Computed values

- cubic Ta₂₆C₂₇ (Fm3̄m): r²SCAN shear modulus 219 GPa, Young's modulus 536 GPa
- CrTaO4 (P2/c): r²SCAN shear modulus 100 GPa, Young's modulus 262 GPa; vs measured: CrTaO4 (alloy, P42/mnm): shear modulus = 107 GPa, Young's modulus = 268 GPa
- orthorhombic Sr₂Ca₂GeTe₂ (Fdd2): r2SCAN+rVV10 shear modulus 21 GPa, Young's modulus 52 GPa
- tetragonal Ta₄Ni₂Rh₇Pt₇ (P4/mmm): r²SCAN shear modulus 125 GPa, Young's modulus 325 GPa
- triclinic CaMg₃Ni₂H₈ (P1̄): r²SCAN shear modulus 29 GPa, Young's modulus 74 GPa
- MgPdTe (F-43m): PBEsol shear modulus 26 GPa, Young's modulus 72 GPa
- GaAl2N3 (Cmc21): r2SCAN+rVV10 shear modulus 125 GPa, Young's modulus 314 GPa
- rhombohedral SnGeTeS (R3m): r2SCAN+rVV10 shear modulus 24 GPa, Young's modulus 59 GPa
- tetragonal Ba₃SiO₄ (I4/mcm): r²SCAN shear modulus 32 GPa, Young's modulus 82 GPa
- orthorhombic BaHf₂N₃ (Cmcm): r²SCAN shear modulus 51 GPa, Young's modulus 135 GPa
- monoclinic Li₂B₆O₉F₂ (Cc): r²SCAN shear modulus 20 GPa, Young's modulus 51 GPa
- monoclinic arsenic pentoxide (C2/c): r2SCAN+rVV10 shear modulus 38 GPa, Young's modulus 95 GPa